DFT results

* As8CdSi4Zn3 (space group C2): PET-OMat-S (machine-learned potential) formation energy -0.16 eV atom⁻¹
* NbCo3 (space group R-3m): r2SCAN (remark: without LO-TO splitting) highest Γ-point phonon frequency 294 cm⁻¹
* Fe5NbV4 (space group P4/mmm), (110) face, 5.9 Å thick film: PBEsol (remark: doubtful) maximum local spin moment 0.000 μ_B, spin polarisation of the electronic states near the Fermi level -16.07 %
* Ge2LaRu2 (space group I4/mmm), (100) face, 6.4 Å thick film: WC (remark: doubtful: it includes the strain energy of another functional's geometry) surface formation energy 2.02 J m⁻²
* Co2InU2 (space group P4/mbm), Y_U, 1/12 substitution: r2SCAN+rVV10 DOS near E_F (about ±0.4 eV) 1.454 states/eV per atom
* lithium orthotantalate (Li3TaO4) (space group I-43m), neutral V_O (next to 5 Li and 1 Ta), 32-atom supercell, referenced to the pure elements: PBEsol formation enthalpy 6.78 eV
* Al6C3N2 (space group R-3m), Br_N, 1/8 substitution: r2SCAN+D4 substitution energy 5.75 eV
* Ga3PSb2 (space group R3), Ge substituting for Ga (site 3 of 4), 1 in 24: r2SCAN+D3(BJ) (remark: doubtful) substitution energy 1.26 eV
* WC-type SeZr, neutral O_i, 54-atom simulation cell: HSE06 DOS near E_F (about ±0.4 eV) 0.105 states/eV per atom
* GePtYb (space group Pnma), (001) face, 14.9 Å thick film: r2SCAN computed band-gap energy 0.00 eV; vs observed: bulk GePtYb (Pnma): band gap 0 eV (a metal, no gap)
* zincblende gallium nitride (space group F-43m), Mn_Ga, 1/16 substitution: HSE06 computed max. energy gap near E_F 1.838 eV, computed HOMO-LUMO energy gap ΔE_HL 0.000 eV, total spin moment m_s of the cell 4 μ_B, maximum local spin moment 3.966 μ_B; vs observed: undoped GaN (zincblende, F-43m): band gap 3.23 eV (298 K)
* Bi2In3Sr2 (space group C2/m), (100) face, 16.8 Å thick film: LDA electron work function 3.40 eV
* Ni2PPd, (010) surface slab, ~8 Å thick, indexed on the ordered crystal's axes, outermost Pd replaced by Pt: HSE06 DOS near E_F (about ±0.2 eV) 0.335 states/eV per atom
* Al3As3In2P2 (space group Imm2): SevenNet-0 (machine-learned potential) cell volume per atom 24.5 Å³ per atom
* mercury selenide (HgSe) (space group Pnma), 2D sheet, 3-layer slab: HSE06+D3 energy of cleavage 0.34 J m⁻²
* A15 SnV3 (space group Pm-3n), In_V, 1/24 substitution: AM05 (remark: doubtful: it includes the strain energy of another functional's geometry) substitution energy 0.95 eV